DFT results

Pb3ZrTi2O9 (space group P4mm), +3% uniaxial strain along [110]; GGA-PBE; ⟨ε_⊥⟩: -2.554 %
LiAuH2O2 (space group Pm); GGA-PBEsol; crystallographic density D_x: 6.510 g/cc; average nearest-neighbor distance: 1.360 angstrom; lattice parameter along the a axis: 3.786 angstrom; length of lattice vector b: 3.029 angstrom; unit-cell parameter c: 5.329 angstrom; β (conventional cell): 96.66 deg
iron cobalt boride Fe₃CoB₄ (space group Pm); SevenNet-l3i5 (machine-learned potential); Hill-averaged shear modulus G_H: 95.95 GPa; Young's modulus E in the Hill approximation: 254.8 GPa
potassium cobalt iron fluoride K₂CoFeF₇ (space group Imma); PBE+U; largest local magnetic moment (spin contribution): 4.420 μ_B
gallium aluminum nitride GaAlN₂ (space group Cm), +2.4% (001) biaxial strain, out-of-plane dimension fixed; GGA-PBE; average nearest-neighbor distance: 1.949 angstrom; shortest bond length from N to its first coordination sphere: 1.923 angstrom; first-shell N bond distance (max.): 2.014 angstrom
manganese aluminum antimonide Mn₂AlSb (space group P2₁), +1.6% (100) biaxial strain; LDA; net magnetic moment μ: 1.16 Bohr magnetons per atom
PbIn₂GeI₂, two-dimensional crystal; GGA-PBE; average nearest-neighbor distance: 3.040 angstrom; thickness excluding van der Waals radii: 9.414 angstrom; lattice parameter along the a axis: 4.291 angstrom; average of the 6 shortest interatomic distances from the In site: 3.177 angstrom
magnesium manganese titanium oxide MgMnTi₂O₆ (space group R3); GGA-PBE; calculated band gap E_g: 1.25 eV
Sn₄S₅Se₃ (space group Cm); GGA-PBEsol; V/N: 24.4 Å³ per atom
magnesium zinc oxide Mg₃ZnO₄ (space group P4/mmm); LDA; Hill-averaged shear modulus G_H: 118.9 GPa; Young's modulus E in the Hill approximation: 291.5 GPa; energy relative to the R3̄m phase: -2.30 meV/atom; polycrystalline shear wave velocity: 5.081 km/s; elastic Debye temperature θ_D: 801.7 K
SnSi₄C₅ (space group P3m1), -1.2% (0001) biaxial strain; PET-OMat-S (machine-learned potential) (remark: without LO-TO splitting); highest-frequency Γ mode without LO–TO splitting: 911 1/cm
wurtzite zinc sulfide (space group P6₃mc); AM05; V/N: 19.4 Å³ per atom; vs experiment: volume 19.81 Å³/atom (diffraction)
ruthenium cobalt palladium silicide Ru₂CoPdSi₈ (space group P2/m); GGA-PBE; V/N: 15.0 Å³ per atom
InLiO (space group C2/m); GGA-PBE; V/N: 18.1 Å³ per atom
MgGe₂O₃, two-dimensional crystal; PBE+D3(BJ); electron affinity (EA): 2.13 eV
Sc2InAlN4 (space group C2/m), +2.4% uniaxial strain along [100]; GGA-PBE (remark: without LO-TO splitting); highest-frequency Γ mode without LO–TO splitting: 630 1/cm
divanadium carbide (space group Fd3̄m); PET-OMat-S (machine-learned potential) (remark: doubtful: the cell is unstable against strain in DFT); C11: 158.0 GPa; C12: 193.5 GPa; C44: 89.46 GPa
magnesium indium oxide (space group I4/mmm); SevenNet-0 (machine-learned potential); V/N: 12.2 Å³ per atom
KO₃Cl phase II; HSE06@PBE; calculated direct band gap: 6.668 eV; vs experiment: KO3Cl (P21/m): band gap 8.0 eV (reflection and photoemission yield spectra)
GaAlAsSb (space group P3m1); PW91 (remark: without LO-TO splitting); highest-frequency Γ mode without LO–TO splitting: 343 1/cm
magnesium zinc oxide MgZnO₂ (space group R3m), +2% (0001) biaxial strain; GGA-PBE; (0001) out-of-plane strain: -1.339 %
Hg₄Se₃S (space group P4̄3m); GGA-PBEsol; softest optical mode frequency at q = 0 (negative if unstable): 19.58 1/cm
TiCoAl2 (space group Fm-3m); PW91; net magnetic moment μ: 0.34 Bohr magnetons per atom
LiBiO3 (space group R-3c); MACE-MPA-0 (machine-learned potential); V/N: 12.5 Å³ per atom
NbSi₅C₆ (space group P3m1); r2SCAN+rVV10; formation energy from the elements: -0.20 eV/atom
LiAlS2 (space group R-3m); optB88-vdW; conduction-band effective mass: 0.50 m₀
1T-tin diselenide; PBE+D3(BJ); lattice parameter along the a axis: 3.835 angstrom; unit-cell parameter c: 5.998 angstrom; crystallographic density D_x: 6.013 g/cc; average nearest-neighbor distance: 2.727 angstrom; shortest bond length from Se to its first coordination sphere: 2.727 angstrom; first-shell Se bond distance (max.): 2.727 angstrom; vs experiment: a = 3.811, c = 6.137 Å (powder X-ray diffraction), density 6.01 g/cm³ (trigonal)
C2GeSi5 (space group Cm); GGA-PBEsol; formation energy from the elements: 0.43 eV/atom
TlSe-type TlInTe₂ (space group I4/mcm); GGA-PBE (remark: doubtful: it includes the strain energy of another functional's geometry); formation energy from the elements: -0.18 eV/atom
titanium niobium germanide TiNbGe₂ (space group Cmmm); GGA-PBE; calculated band gap E_g: 0.00 eV
TiSe (space group P63/mmc); GGA-PBEsol; V/N: 16.5 Å³ per atom; vs experiment: volume 17.06 Å³/atom (diffraction)
scandium aluminate (space group I4/mcm), at a pressure of 3 GPa; r2SCAN+rVV10; calculated band gap E_g: 3.18 eV